Calculated properties

Calculations on Y3NTe3 (P-62m, #189) with DFT-PBE yield an average volume per atom of 28.6 A^3/atom.
With MACE-MPA-0 (machine-learned potential), we obtain for tetragonal BaNi2As2 (I4/mmm) (+1.2% uniaxial strain along [110]) an average volume per atom of 20.2 A^3/atom.
With DFT (r2SCAN), we obtain for Hf8N5 (P-4m2, #115) (+3.6% axial strain in the [001] direction) an average volume per atom of 14.4 A^3/atom.
Calculations on Ga2NP (P3m1, #156) ((0001)-plane biaxial strain: +3%) with SevenNet-l3i5 (machine-learned potential) yield an average volume per atom of 16.9 A^3/atom.
With SevenNet-l3i5 (machine-learned potential), we obtain for SrPbRu2O6 (I-42m) an average volume per atom of 12.6 A^3/atom.
With DFT-PBE, we obtain for Pb2CdCl6 (I4/mmm, #139) an average volume per atom of 28.3 A^3/atom.
Calculations on Pt2CuAl2 (P3m1, #156) with DFT-PBEsol yield an average volume per atom of 15.5 A^3/atom.
Calculations on Au3AgCu4Sn4 (Amm2) with DFT-PBEsol yield an average volume per atom of 17.8 A^3/atom.
Calculations on Au4NF (P-43m) (at 5 GPa) with PW91 yield an average volume per atom of 18.2 A^3/atom.
Calculations on ordered Sn0.125Ge0.125Si0.75 (Pm, #6) (+1.5% axial strain in the [010] direction) with DFT-PBEsol yield an average volume per atom of 22.1 A^3/atom.
With rev-vdW-DF2, we obtain for PbGe2SnTe5 (P3m1, #156) ((0001)-plane biaxial strain: +3%) an average volume per atom of 30.8 A^3/atom.
Calculations on WPI (P-6m2, #187) with PBE+D3(BJ) yield an average volume per atom of 19.5 A^3/atom.
With EAM (force field), we obtain for Fe6AgNi (P-6m2) an average volume per atom of 12.7 A^3/atom.
With GFN1-xTB (tight binding), we obtain for TaMo3Se8 (Imm2, #44) ((010)-plane biaxial strain: -1%) an average volume per atom of 19.2 A^3/atom.
With DFT-PBEsol, we obtain for dhcp Au an average volume per atom of 17.0 A^3/atom. As measured, Au (Fm-3m) has a volume of 16.96 Å³/atom (diffraction).
With DFT-PBE, we obtain for RuAl5Cu (P-6m2, #187) an average volume per atom of 15.2 A^3/atom.